Simulation summary

Measurements on Cu2HgGeS4 (I-42m) find a volume of 19.84 Å³/atom (diffraction). When wurtzstannite Cu2HgGeS4 is calculated with HSE06, the cell volume per atom is 20.2 Å³/atom.
In experiments on BiF3 (Fm-3m), the volume is 12.10 Å³/atom (295 K, diffraction). When orthorhombic bismuth(III) fluoride (nonmagnetic calculation) is calculated with r²SCAN+rVV10, the cell volume per atom is 13.2 Å³/atom.
We ran r2SCAN on HfZr2C2 (Fddd) and found that its cell volume per atom is 15.5 Å³/atom.
When PbBi2S4 (Pnma) is measured, the volume is 25.03 Å³/atom (diffraction). We ran HSEsol on galenobismutite (PbBi2S4) and found that its cell volume per atom is 24.4 Å³/atom.
We ran r2SCAN on LaNi2In2 (C2/m) and found that its cell volume per atom is 20.5 Å³/atom.
We ran r²SCAN+U on Cu2NiSiO5 (C2/m) and found that its cell volume per atom is 11.2 Å³/atom.
When Mo3Al2C (P4132) is calculated with r2SCAN, the cell volume per atom is 13.4 Å³/atom.
When Sc3Sb2S (P-3m1) is calculated with r2SCAN, the cell volume per atom is 22.7 Å³/atom.
We ran r2SCAN on Li5Ba3Cd2 (P4/mbm) and found that its cell volume per atom is 33.5 Å³/atom.
When NbCo2B (P21/c) is calculated with r2SCAN, the cell volume per atom is 10.8 Å³/atom.
We ran r²SCAN+rVV10 on Mg4Ni (I4/m) and found that its cell volume per atom is 18.4 Å³/atom.
When Cs3Nd(PO4)2 (P21/m) is calculated with HSEsol, the cell volume per atom is 16.6 Å³/atom.
We ran r2SCAN on Pd5InAs (P4/mmm) and found that its cell volume per atom is 16.2 Å³/atom.
When Hf4AlC2 (P63/mmc) is calculated with r²SCAN+rVV10, the cell volume per atom is 16.4 Å³/atom.
We ran HSE06+D3 on Bi4In2Se9 (P-3c1) and found that its cell volume per atom is 27.9 Å³/atom.
When AgCd2AlTe4 (I-42m) is calculated with r²SCAN+rVV10, the cell volume per atom is 32.4 Å³/atom.
We ran r²SCAN+U on FeAlTiO5 (Cmc21) and found that its cell volume per atom is 10.8 Å³/atom.
When Co2In3 (P-3m1) (no spin) is calculated with r2SCAN, the cell volume per atom is 17.4 Å³/atom.
When PbBi6O12 (R-3) is calculated with r2SCAN, the cell volume per atom is 15.5 Å³/atom.
We ran r2SCAN on MgHgTe2 (R3m) and found that its cell volume per atom is 34.6 Å³/atom.
Experimentally, Sr2NCl (R-3m) has a volume of 22.81 Å³/atom (diffraction). When Sr2NCl (strontium nitride chloride) (R-3m) is calculated with HSE06+D3, the cell volume per atom is 21.9 Å³/atom.
When Sr2Cu(BO3)2 (P21/c) is measured, the volume is 12.26 Å³/atom (diffraction). We ran r²SCAN+U on Sr2Cu(BO3)2 (P21/c) and found that its cell volume per atom is 12.3 Å³/atom.
We ran r2SCAN on Sc3V2Si3 (P63/mcm) and found that its cell volume per atom is 16.6 Å³/atom.
Experiment gives MnWO4 (P2/c) a volume of 11.58 Å³/atom (diffraction). When hübnerite (manganese tungsten oxide) is calculated with r2SCAN, the cell volume per atom is 11.4 Å³/atom.
Experimentally, Pd (Fm-3m) has a volume of 14.75 Å³/atom (diffraction). We ran r2SCAN on Pd (palladium) and found that its cell volume per atom is 15.0 Å³/atom.
In experiments on Ni2Si (P63/mmc), the volume is 10.22 Å³/atom (diffraction). We ran r2SCAN on Ni2Si (dinickel silicide) (I4/mmm) and found that its cell volume per atom is 12.2 Å³/atom.
When TiCo6Ni (Fm-3m) is calculated with r2SCAN, the cell volume per atom is 11.2 Å³/atom.
We ran r²SCAN+rVV10 on zinc-blende beryllium monosulfide (F-43m) and found that its cell volume per atom is 14.3 Å³/atom.
When Dy2NiReO6 (P21/c) is calculated with r²SCAN+U, the cell volume per atom is 11.5 Å³/atom.
We ran r²SCAN+rVV10 on Ag2CdGeSe3S (Cm) and found that its cell volume per atom is 25.0 Å³/atom.
We ran r2SCAN on Y5Ir4Ge10 (P4/mbm) and found that its cell volume per atom is 19.1 Å³/atom.
We ran r2SCAN on MgCd2O3 (Cmc21) and found that its cell volume per atom is 14.5 Å³/atom.